Computed values

At the r2SCAN meta-GGA level, GdB3O6 in C2/c shows a computed smallest direct gap of 4.60 eV.
According to r2SCAN+rVV10, WSe₂ in P6₃mc has a computed smallest direct gap of 1.65 eV and a computed fundamental gap including spin–orbit effects of 1.10 eV. Experiment gives WSe2 (P63/mmc) a smallest direct gap of 1.62 eV (300 K, piezoreflectance). Experiment gives WSe2 (layer-type, P63/mmc) a band gap of 1.2 eV.
According to r2SCAN+U, Cs₂NaUCl₆ in Fm3̄m has a computed smallest direct gap of 2.55 eV and a computed fundamental gap including spin–orbit effects of 2.20 eV.
At the r2SCAN meta-GGA level, YAgSe2 in P212121 shows a computed smallest direct gap of 1.57 eV.